Calculated properties

compound & symmetry & system & functional & remark & net moment [μB/atom] & experimental value \\
\hline
W2CrMn & Fm-3m & on the lattice of Nb2CrMn & SCAN & - & 0.43 & - \\
TiTaFeCo & F-43m & biaxially strained by -2% in the (001) plane & r2SCAN+SOC & - & 0.46 & - \\
PdCoNi6 & Pmm2 & - & TPSS & - & 0.75 & - \\
MoFe3B4 & P-1 & - & DFT-r2SCAN & - & 0.92 & - \\
TaCr$_3$S$_8$ & R-3m & 120° spin configuration & DFT (LDA) & - & 0.00 & - \\
MnTaSe$_3$ & P2$_1$/m & - & rMS-RPBEl & - & 0.00 & - \\
Ni2In-type Mn$_2$Sn & - & antiferromagnetic order between adjacent (11-20) planes & DFT-r2SCAN & - & 0.00 & Mn2Sn (P63/mmc): saturation moment per atom = 0.9 μB \\
Rb$_2$CoF$_4$ & I4/mmm & antiferromagnetic order between adjacent (101) planes & DFT-HSE06 & - & 0.00 & - \\
wolframite-type NiMoO$_4$ & - & biaxially strained by -3% in the (001) plane, cell otherwise fixed & DFT-HSE06 & - & 0.33 & - \\
GdCoPbSi$_2$ & Fmm2 & - & DFT-r2SCAN & - & 1.39 & - \\
B2 TiAu & Pm-3m & at 7.5 GPa & DFT-r2SCAN & doubtful & 0.54 & - \\
PuCo2Si2 & Fmmm & +1.5% uniaxial strain along [100] & PBEsol+SOC & - & 0.00 & - \\
FeOCl & P2/c & - & BEEF-vdW & - & 0.00 & - \\
Co$_2$BC$_3$ & Fmmm & - & DFT-PBEsol & doubtful & 0.04 & - \\
CsCl-type MnNi & - & - & DFT-r2SCAN & - & 2.39 & - \\
Hf$_2$FeIr$_3$ & Cmmm & ε_[001] = -0.75%, uniaxial & N12 & - & 0.33 & - \\
VAu2 & Cmcm & - & DFT-HSE06 & - & 0.00 & - \\
VPd$_6$In & P4/mmm & - & TM & - & 0.10 & - \\
RuFe2AlC & P4/mmm & spins up-up-down & WC & - & 0.09 & - \\
V$_3$SnO$_8$ & P2 & - & DFT (LDA) & - & 0.24 & - \\
Ag$_2$Cr$_3$TaS$_8$ & R-3m & ferromagnetic alignment & DFT-r2SCAN & - & 0.64 & - \\
hcp Co & - & ε_[1-100] = -0.8%, uniaxial & DFT-HSE06 & - & 1.85 & unstrained Co (P63/mmc): saturation moment per atom = 1.71 μB (298 K) \\
Cs$_2$KTiF$_6$ & Fm-3m & - & rSCAN & - & 0.10 & - \\
L21 TaCo$_2$Al & - & biaxially strained by +1% in the (001) plane & MVS & - & 0.50 & unstrained TaCo2Al (Fm-3m): saturation moment per atom = 0.375 μB \\
AuNiF$_6$ & P3 & - & r2SCAN+rVV10 & - & 0.16 & - \\
LaMn$_2$SiGeC & P4mm & - & r2SCAN+SOC & - & 0.99 & - \\
LiMgFeO$_3$ & Imm2 & - & DFT-HSE06 & - & 0.00 & - \\
Mn$_2$CoPb$_3$ & Cmmm & constrained to the Mn$_2$CoSn$_3$ lattice & DFT-PBEsol & - & 0.82 & - \\
W$_2$CoPtNi$_2$ & P4mm & - & DFT-PBEsol & - & 0.19 & - \\
FeCo2Ga & Fm-3m & at 4.5 GPa & PBEsol+SOC & - & 1.24 & FeCo2Ga (Fm-3m) at ambient pressure: saturation moment per atom = 1.3 μB (low temperature compared to Tc, SQUID magnetometry) \\
TiMoReS$_6$ & P3m1 & pressurized to 4 GPa & r2SCAN+rVV10 & - & 0.08 & - \\
La$_6$IrO$_{12}$ & R-3 & - & revPBE0 & doubtful: the run may have ended in a false, metastable or unconverged electronic or spin state & 0.05 & - \\